First-principles data

## Mg3ZnO4 (Pmmm), +2.25% shear strain between [001] and [100]
MACE-MPA-0 (machine-learned potential) results
energy difference ΔE with respect to the unstrained lattice: 1.051 meV atom⁻¹
shear stress component: 1.531 GPa

## Al<sub>3</sub>NiTi<sub>2</sub> (Pmm2)
DFT-LDA results
remark: doubtful: it includes the strain energy of another functional's geometry
formation energy per atom: -0.4 eV/atom

## MnZn5O6 (P3m1)
DFT (PBE) results
N(E) within ~0.4 eV of E<sub>F</sub>: 0.057 states/eV per atom
spin polarization near the Fermi level: 66.35 %
highest spin moment of any atom: 4.318 μB

## MgZn3O4 (P3m1), +4.5% uniaxial strain along [0001]
PET-OMAD-S (machine-learned potential) results
energy difference ΔE with respect to the unstrained lattice: 10.46 meV atom⁻¹
uniaxial stress (tension positive): 6.548 GPa

## MgGe<sub>2</sub>SnO<sub>5</sub> (P3m1)
rev-vdW-DF2 results
remark: doubtful
N(E) within ~0.2 eV of E<sub>F</sub>: 0.071 states/eV per atom

## nickel(II) chromite (Fd-3m), (001) in-plane biaxial strain of +4.5%, no out-of-plane cell relaxation
DFT (PBEsol) results
magnetic moment per atom: 0.6 μB per atom
measured: unstrained NiCr2O4 (spinel, Fd-3m): saturation moment per atom 0.0471 μB (4 K)

## PbHfBa<sub>2</sub>O<sub>6</sub> (P4/mmm), biaxially strained by +3% in the (001) plane
PET-MAD-S 1.6+D3(BJ) (machine-learned potential) results
energy difference ΔE with respect to the unstrained lattice: 24.79 meV atom⁻¹
average in-plane stress (tensile positive): 8.201 GPa

## zirconium(IV) silicate (F-43m), biaxially strained by -0.5% in the (110) plane
SevenNet-0 (machine-learned potential) results
average volume per atom: 24 Å³/atom
measured: unstrained ZrSiO4 (I41/amd): volume 10.93 Å³/atom (diffraction)